First-principles data

Q: What does MEAM (force field) give for Nb7Fe6 (R-3m)?
A: The VRH shear modulus G is 48.70 GPa, the VRH Young's modulus is 134.2 GPa, the elastic stiffness coefficient c11 is 241.4 GPa, the elastic stiffness coefficient c12 is 150.1 GPa, the elastic stiffness coefficient c13 is 153.3 GPa and the elastic stiffness coefficient c33 is 252.4 GPa.

Task: estimate the MEAM (force field) result for V₄Pd₅ (#139).
Answer: VRH shear modulus G 55.09 GPa, VRH Young's modulus 151.1 GPa, elastic stiffness coefficient c11 300.1 GPa, elastic stiffness coefficient c12 125.1 GPa, elastic stiffness coefficient c13 170.0 GPa and elastic stiffness coefficient c33 238.6 GPa

Q: What does PET-OMAD-S (machine-learned potential) give for Pd₃Cu₃Au₂ (#65)?
A: The VRH shear modulus G is 49.40 GPa, the VRH Young's modulus is 135.1 GPa, the highest Gamma-point phonon wavenumber of the calculated cell is 218.8 cm-1, the Poisson's ratio νH in the Hill approximation is 0.367, the aggregate compressional wave velocity VP is 4.185 km s⁻¹ and the aggregate shear-wave velocity VS is 1.919 km s⁻¹.

Measurements on SrY2O4 (CaFe2O4 type, orthorhombic, Pnma) find a Young's modulus of 162 GPa (ceramic, 298 K, about 99% dense, ultrasonic pulse-echo). Measurements on SrY2O4 (Pnma) find a shear modulus of 64 GPa (polycrystal, 99% dense, ultrasonic pulse-echo).
Task: estimate the GGA-PBEsol result for strontium yttrium oxide (SrY₂O₄) (#63).
Answer: VRH shear modulus G 61.42 GPa, VRH Young's modulus 158.8 GPa and Poisson's ratio νH in the Hill approximation 0.292

Task: estimate the PET-MAD-S 1.6 (machine-learned potential) result for Cd₃Hg₂SeS₄ (#44).
Answer: VRH shear modulus G 13.91 GPa, VRH Young's modulus 38.47 GPa, highest Gamma-point phonon wavenumber of the calculated cell 274.4 cm-1, ΔE_mix vs. Imm2 Cd₃Hg₂Se₅ and Imm2 Cd₃Hg₂S₅ 8.724 meV atom⁻¹, Poisson's ratio νH in the Hill approximation 0.383 and aggregate compressional wave velocity VP 3.511 km s⁻¹

Q: What does PET-OMat-S (machine-learned potential) give for TaTi₃Cu₆Ga₂ (#8)?
A: The VRH shear modulus G is 41.88 GPa, the VRH Young's modulus is 113.0 GPa, the highest Gamma-point phonon wavenumber of the calculated cell is 258.9 cm-1, the ΔE_mix vs. Cmmm Ti₂Cu₃Ga and Cmmm Ta₂Cu₃Ga is 7.110 meV atom⁻¹, the Poisson's ratio νH in the Hill approximation is 0.349 and the aggregate compressional wave velocity VP is 4.703 km s⁻¹.

Task: estimate the PET-OMAD-S (machine-learned potential) result for Sc₄RhPd₂Au (#166).
Answer: VRH shear modulus G 39.80 GPa, VRH Young's modulus 107.2 GPa, elastic stiffness coefficient c11 176.4 GPa, elastic stiffness coefficient c12 93.72 GPa, elastic stiffness coefficient c13 82.97 GPa and elastic stiffness coefficient c33 181.8 GPa

Q: What does PET-OMAD-S (machine-learned potential) give for Ag4AlGa3Se8 (P1)?
A: The VRH shear modulus G is 16.80 GPa, the VRH Young's modulus is 45.87 GPa, the highest Gamma-point phonon wavenumber of the calculated cell is 352.1 cm-1, the ΔE_mix vs. Pna21 AgAlSe₂ and Pna21 AgGaSe₂ is 0.695 meV atom⁻¹, the Poisson's ratio νH in the Hill approximation is 0.365 and the aggregate compressional wave velocity VP is 3.772 km s⁻¹.